DFT results

| crystal | symmetry | system | method | remark | result | observed |
|---|---|---|---|---|---|---|
| CoPt2Al2 | Imm2 | - | DFT (PBEsol) | - | energy of formation -0.51 eV per atom | - |
| ZnSiO3 (zinc metasilicate) | R32, No. 155 | under biaxial strain of +2% in the (0001) plane | DFT (PBE) | - | mean electron mass 0.29 electron masses | - |
| VGeSi | F222, No. 22 | under biaxial strain of +1.6% in the (010) plane | DFT-LDA | - | volume 13.5 Å³ per atom | - |
| BaSrRu2O6 | P4/mmm, No. 123 | - | DFT-LDA | - | computed band gap 0.00 eV | - |
| Mg6AlSn | P-6m2, No. 187 | under biaxial strain of +1.5% in the (11-20) plane | DFT (PBE) | - | computed band gap 0.00 eV | - |
| YSc2InN4 | I-4m2 | -3% uniaxial strain along [001] | MACE-MPA-0 (machine-learned potential) | - | volume 12.5 Å³ per atom | - |
| Zr2Fe3Ge | P6_3/mmc, No. 194 | uniaxial strain ∥ [0001]: +3% | LAK | - | density of states within about 0.4 eV of the Fermi level 0.462 states/eV per atom; spin polarisation near the Fermi level -2.70 %; largest spin moment on one atom 2.536 μB | - |
| ZnGeN2 (zinc germanium nitride) | R3m, No. 160 | - | DFT (PBE) | without LO-TO splitting | top optical phonon 741 cm⁻¹ | ZnGeN2 (Pna21): highest zone-centre phonon = 785.9 cm⁻¹ (single crystal, polarized micro-Raman) |
| NiAs-type scandium monotelluride | - | under biaxial strain of +3% in the (0001) plane | PET-OMat-S (machine-learned potential) | - | energy relative to the unstrained cell 9.575 meV/atom; mean in-plane stress, positive in tension 2.027 GPa | - |
| MnFe2 | Fmmm, No. 69 | under biaxial strain of -0.8% in the (010) plane | MEAM (force field) | - | volume 11.8 Å³ per atom | - |
| Bi2Te3 (bismuth telluride) | R-3m, No. 166 | under biaxial strain of +2% in the (0001) plane | PET-OMAD-S+D3(BJ) (machine-learned potential) | - | energy relative to the unstrained cell 2.842 meV/atom; mean in-plane stress, positive in tension 0.717 GPa | - |
| LiPdAl2 | Fm-3m, No. 225 | external pressure of 5 GPa | PET-MAD-S 1.6 (machine-learned potential) | - | longitudinal speed of sound in a polycrystal 6.310 km/s; transverse speed of sound in a polycrystal 3.566 km/s; elastic Debye temperature 498.1 K | - |